Simulation summary

SevenNet-0 (machine-learned potential) gives intermetallic Ti$_5$VAg$_8$ (Cmmm) (remark: not the ground state) a volume of 17.4 Å³ per atom.
GGA-PBEsol gives intermetallic MnPd$_3$ (P6$_3$/mmc) a volume of 14.4 Å³ per atom. Measurements on MnPd3 (I4/mmm) find a volume of 14.83 Å³/atom (diffraction).
r²SCAN gives YTaO4 (Cmc21) (-3% uniaxial strain along [001]) a volume of 12.9 Å³ per atom. Experiment gives unstrained YTaO4 (P2/c) a volume of 12.25 Å³/atom (diffraction).
r2SCAN+rVV10 predicts that C$_5$Ge$_4$Si (R3m) (under 2 GPa) has a volume of 12.3 Å³ per atom.
rSCAN gives c-S$_2$Ti a volume of 19.6 Å³ per atom. When S2Ti (C2/m) is measured, the volume is 39.12 Å³/atom (diffraction).
HSE predicts that the magnesium tin zinc oxide Mg$_2$SnZnO$_4$ (P2/m) has a volume of 11.4 Å³ per atom.
r²SCAN gives intermetallic SrPbBi$_2$ (P4/mmm) a volume of 32.3 Å³ per atom.
TM predicts that C11b AlCr$_2$ (I4/mmm) (+0.5% [001] uniaxial strain) has a volume of 12.2 Å³ per atom.
LAK gives YGaF6 (Fm-3m) a volume of 17.0 Å³ per atom.
MS1 predicts that Hg$_2$Pb$_2$SeTe$_3$ (P$\bar{4}$m2) has a volume of 38.9 Å³ per atom.
SevenNet-l3i5+D3(BJ) (machine-learned potential) predicts that α-F$_2$Kr (I4/mmm) has a volume of 20.0 Å³ per atom.
r²SCAN gives CaPt2Au4 (I4/mmm) (+2.4% uniaxial strain along [110]) a volume of 18.7 Å³ per atom.
r²SCAN predicts that Pd$_2$S$_2$SeTe (P1) ((001)-plane biaxial strain: +1%) has a volume of 23.1 Å³ per atom.
mBEEF gives MgZnC2N4 (R-3m) a volume of 10.9 Å³ per atom.
GGA-PBEsol gives the lithium samarium palladium phosphide LiSmPd$_2$P$_2$ (P$\bar{3}$m1) (+2.4% [1$\bar{1}$00] uniaxial strain) a volume of 16.1 Å³ per atom.
GGA-PBEsol gives SrMnSb (P4/nmm) (at 4.5 GPa) a volume of 23.7 Å³ per atom.